Formula & Symmetry & Method & Calculated electronic band gap [eV] & measured \\
\hline
SnMgAgNaO$_4$ & P2$_1$/c & HSE & 2.80 & - \\
ordered inverse spinel magnesium gallate & P4$_1$22 & r2SCANh & 4.66 & - \\
UAgTlS$_3$ & Cmcm & HSE & 1.96 & - \\
V$_2$PdO$_6$ & P-1 & r2SCAN+U+rVV10 & 0.80 & - \\
Co(SCN)2 & C2/m & r2SCAN+rVV10 & 0.32 & band gap = 3.2 eV (powder, diffuse reflectance) \\
γ-tungsten(VI) oxide & - & HSE & 2.93 & band gap = 2.7 eV (n-type) \\
CuW$_4$Zr & P4/nmm & r²SCAN & 0.00 & - \\
SnInCuPtIrHf$_3$Sb & P3m1 & HSE & 0.92 & - \\
Lu$_2$Ca$_4$O$_7$ & P-1 & HSE & 5.55 & - \\
NaCuTe & P213 & r2SCAN+rVV10 & 1.41 & - \\
IrV$_2$B$_2$ & Pnnm & r²SCAN & 0.00 & - \\
HgAs$_2$O$_6$ & P-31m & HSE & 2.60 & - \\
Ti3Si2B2 & P-3m1 & r²SCAN & 0.00 & - \\
InScI$_6$ & Pnnm & HSE & 2.32 & - \\
In$_4$Zn$_5$As$_4$Te$_5$ & Imm2 & HSE & 1.19 & - \\
AlZnCdAgS$_4$ & I-4 & HSE & 2.82 & - \\